DFT results

Within HSE06, HfZrO4 (P21) is found to have a theoretical least direct gap of 5.85 eV.
BaSrZr2O6 (Cmmm) was studied in HSE06, where its theoretical least direct gap equals 4.97 eV.
Within HSE06, ZnInAlS4 (I-4) is found to have a theoretical least direct gap of 3.30 eV, a density of 3.46 g/cm³ and an energy above competing phases of 1 meV/atom.
As measured, Cd0.2Zn0.8S (alloy, F-43m) has a band gap of 3.25 eV (film, 190 nm, optical absorption). Within HSE06, ordered Cd₀.₂Zn₀.₈S (R3m) is found to have a theoretical least direct gap of 2.75 eV.
Measurements on K2HgSnSe4 (tetragonal) find a density of 5.256 g/cm³ (calculated from X-ray cell). K₂HgSnSe₄ (I-42m) was studied in HSE06, where its theoretical least direct gap equals 2.45 eV, its density equals 5.00 g/cm³ and its energy above competing phases equals 3 meV/atom.
MgSnAsP (I2₁2₁2₁) was studied in HSE06, where its theoretical least direct gap equals 1.67 eV and its theoretical band gap with spin-orbit coupling equals 1.61 eV.
CaTi₂SnO₆ (Pmc2₁) was studied in HSE06, where its theoretical least direct gap equals 2.80 eV, its density equals 4.89 g/cm³ and its energy above competing phases equals 88 meV/atom.
Within HSE06, Ga2Si2O7 (P21/c) is found to have a theoretical least direct gap of 5.92 eV and a theoretical band gap with spin-orbit coupling of 5.89 eV.